Lu15Ti7WO39(OH) (space group P1); r²SCANh; magnetic moment per atom 0.0 μB per atom
Ca4Fe14O25 (space group C2), (10-1) surface; r²SCAN+U; ionization potential (IP) 5.3 eV
Fe3Al2Si3O12 (space group Ia-3d); DFT-r2SCAN; volume per atom 10 Å^3/atom [expt.: volume = 9.57 Å³/atom (293 K, diffraction)]
Ba9Ir2 (space group Im-3); r²SCAN+rVV10; volume per atom 51 Å^3/atom
FrRbS (space group P63/mmc); DFT-HSE06; calculated band gap 3.0 eV
(210) ordered RbCdBr0.5Cl2.5 surface (space group Pmc21); r²SCAN+rVV10; surface formation energy 0.3 J/m^2
dolomite-type BaSn(BO3)2; DFT-HSE06; heat of formation -2.5 eV/atom
Ag8Sb6O19 (space group I23); DFT-r2SCAN; volume per atom 13 Å^3/atom
MgRuRhIrGeSi (space group Pnma), (001) surface; DFT-r2SCAN; energy of hydrogen adsorption with the regularized-restored SCAN (r²SCAN) functional -0.65 eV; *OH adsorption energy ΔE from r2SCAN -0.28 eV; r2SCAN adsorption energy of H relative to that of OH -0.37 eV
BaCu4Si (space group P-6m2); DFT-r2SCAN; ρ_calc 6.83 g/cc; energy relative to the most stable decomposition products 151 meV/atom; cohesive energy of the solid 3.76 eV/atom; DOS(E_F) 0.33 per eV per atom
B7O2N5F2 (space group P21); DFT-r2SCAN; r2SCAN high-frequency relative permittivity 2.83
BaPdCd2 (space group Cmcm); DFT-r2SCAN; magnetic moment per atom 0.0 μB per atom
(210) Ba2ZrTaO6 surface (space group Fm-3m); DFT-r2SCAN; work function φ 1.6 eV
In16SnSe8S15 (space group Cm); HSEsol; calculated band gap 1.7 eV
Ca3Mg5F16 (space group P2/c); DFT-HSE06; calculated minimum direct band gap 8.90 eV
Lu2Al2C3 (space group R-3m); DFT-r2SCAN; volume per atom 13 Å^3/atom
LiMg7GeV15O32 (space group Cm); r²SCAN+U; magnetic moment per atom 0.0 μB per atom
Y2Bi12GeRuO24 (space group R-3); DFT-r2SCAN; shear elastic modulus 30 GPa; modulus of elasticity 78 GPa
Ca23SnW7PoO48 (space group P-1); DFT-r2SCAN; volume per atom 13 Å^3/atom
Li4CdTe3 (space group C2221); r²SCAN+rVV10; volume per atom 26 Å^3/atom
GdBi6Ge5SbTe14 (space group Cm); r²SCAN+rVV10; volume per atom 32 Å^3/atom
AlIrV2O8 (space group C2/m); r²SCAN+U; shear elastic modulus 64 GPa; modulus of elasticity 162 GPa
Ba3Ni17Ga10 (space group P-3m1); DFT-r2SCAN; heat of formation -0.3 eV/atom
CsPa3O2N4 (space group P-3m1), (0001) surface; DFT-r2SCAN; work function φ 1.6 eV